Task: estimate the WC result for CoZrSb (F$\bar{4}$3m, #216) (lattice parameters set to ZrCoBi values).
Answer: highest spin moment of any atom 0.000 Bohr magnetons

Task: estimate the PET-OMat-S (machine-learned potential) result for MgGaB2C2 (Pmm2).
Answer: Voigt–Reuss–Hill shear modulus 57.15 GPa, E$_{Hill}$ 146.0 GPa, Hill-averaged Poisson ratio 0.277, aggregate compressional wave velocity V$_{P}$ 7.221 km/s, speed of sound (shear waves, polycrystal) 4.008 km/s and Debye temperature (elastic) 600.1 K

Q: What does DFT (PBEsol) give for GaInO$_{3}$ (Cm, #8) (uniaxial [001] strain of +1.6%)?
A: The d$_{max}$ from O to its first coordination shell is 2.179 Å and the average transverse strain is -0.699 %.

Task: estimate the DFT (r2SCAN) result for V$_{2}$Fe$_{2}$O$_{7}$ (Fdd2, #43).
Answer: net magnetization 0.73 μ_B/atom

Task: estimate the DFT (r2SCAN) result for ordered Sn$_{0.75}$Ge$_{0.25}$O$_{2}$ (C2/m, #12).
Answer: computed minimum vertical band gap 1.574 eV

Q: What does PET-OMAD-S (machine-learned potential) give for NbGe$_{2}$ (Cmcm, #63)?
A: The formation energy per atom is -0.30 eV atom⁻¹.
In experiments on NbGe2 (P6222), the formation enthalpy is -20.8 kcal/mol (298 K).

Q: What does DFT (r2SCAN) give for HfNbTi2Si4 (Pmmm) (at 5 GPa)?
A: The volume is 15.0 Å³/atom.

Task: estimate the MACE-MPA-0+D3(BJ) (machine-learned potential) result for LiCH$_{3}$O$_{3}$ (Pna2$_{1}$, #33) (-0.5% (001) biaxial strain).
Answer: energy relative to the unstrained structure 0.043 meV/atom and mean in-plane stress σ$_{∥}$ (positive = tensile) -0.141 GPa

Task: estimate the DFT (PBEsol) result for Ag3SBr (R3).
Answer: formation energy per atom -0.17 eV atom⁻¹

Task: estimate the DFT (PBEsol) result for ThCr2Si2-type Ni$_{2}$BaAs$_{2}$ (uniaxial [110] strain of -1.2%).
Answer: computed energy gap 0.00 eV
When unstrained Ni2BaAs2 (I4/mmm) is measured, the band gap is 0 eV (metallic, no gap).

Task: estimate the DFT (PBEsol) result for Al$_{5}$CuPt$_{2}$ (Pm, #6).
Answer: mean density of states in a window of roughly ±0.2 eV centred on E$_{F}$ 0.285 states/eV per atom

Q: What does rev-vdW-DF2 give for Ge$_{2}$As$_{2}$STe$_{4}$ (R3m, #160)?
A: The mass density is 5.784 g/cm3, the average nearest-neighbor distance is 2.783 Å, the cell parameter a is 4.030 Å, the lattice parameter c is 51.29 Å and the ⟨d$_{NN}$⟩ (As site, 6-fold coordination) is 2.916 Å.